| crystal | symmetry | system | experimental value | theory | remark | volume [Å³ per atom] |
|---|---|---|---|---|---|---|
| Ba3Pb2 | P43212 | - | - | PBE+D3(BJ) | - | 42.0 |
| ReMn$_{5}$Pt$_{2}$ | P4/mmm, No. 123 | +1.5% equibiaxial strain in (001) | - | SevenNet-l3i5 (machine-learned potential) | doubtful: it relaxed to a cell whose proportions differ from the given one's by over 8% | 13.8 |
| α-pentatantalum trisilicide | - | +2.4% equibiaxial strain in (001) | unstrained Ta5Si3 (I4/mcm): volume 15.76 Å³/atom (diffraction) | DFT-PBEsol | - | 16.1 |
| K | Fm-3m | - | K (Im-3m): volume 71.77 Å³/atom (66 K, diffraction) | PET-MAD-S 1.6 (machine-learned potential) | - | 76.7 |
| Hf$_{2}$TiMoC$_{4}$ | C2/m, No. 12 | - | - | DFT-r2SCAN | - | 11.3 |
| Pb$_{3}$Zr$_{2}$S$_{7}$ | I4/mmm, No. 139 | - | - | PET-OMAD-S (machine-learned potential) | - | 24.4 |
| zincblende SnGe | - | - | - | LAK | - | 30.6 |
| SnSi$_{3}$O$_{8}$ | Pmm2, No. 25 | - | - | DFT-PBE | - | 9.2 |
| InCu$_{7}$O$_{4}$ | C2/m, No. 12 | [001] axis strained uniaxially by +1% | - | MACE-MPA-0+D3(BJ) (machine-learned potential) | - | 13.8 |
| vacancy-ordered double perovskite cesium chlorostannate | Fm$\bar{3}$m, No. 225 | external pressure of 1 GPa | Cs2SnCl6 (Fm-3m) at ambient pressure: volume 30.78 Å³/atom (diffraction) | DFT-r2SCAN | - | 29.9 |
| Pt2PdIrSi4 | Pm | - | - | DFT-PBE | - | 15.1 |
| PtPb$_{3}$S$_{4}$ | Cmmm, No. 65 | - | - | DFT-PBEsol | - | 23.8 |